crystal; space group; case; experimental value; theory; result
Ca2ScAgS4; P2/m; -; -; r2SCAN; cell volume per atom 21.1 Å^3/atom
Ca2Ga2O5; Ima2; [010] axis strained uniaxially by -1.2%; -; HSEsol; computed band gap E_g 3.93 eV
HSScSe; Cmc2_1; (010) plane strained biaxially by +3%; -; rev-vdW-DF2; "median optical transition energy 4.420 eV; ΔE vs. the undeformed cell 11.80 meV/atom; avg. in-plane stress (+ = tension) 2.877 GPa"
AgAuBr5; C2/m; (100) plane strained biaxially by +0.8%; -; vdW-DF-cx; electronic density of states near the Fermi level (within about 0.2 eV) 0.507 states/eV per atom
F4NiSr; Cmcm; -; -; r2SCAN; net spin moment 0.33 μB per atom
AsSeF; P63mc; -; -; PET-MAD-S 1.6 (machine-learned potential); formation energy from the elements -0.90 eV/atom
Pt; R-3m; +1% biaxial strain in the (0001) plane; -; PET-MAD-S 1.6 (machine-learned potential); "ΔE vs. the undeformed cell 2.312 meV/atom; avg. in-plane stress (+ = tension) 2.270 GPa"
PbSb2O6 (lead metaantimonate); Pmma; -; PbSb2O6 (P-31m): volume = 14.49 Å³/atom (diffraction); MACE-MPA-0 (machine-learned potential); cell volume per atom 14.3 Å^3/atom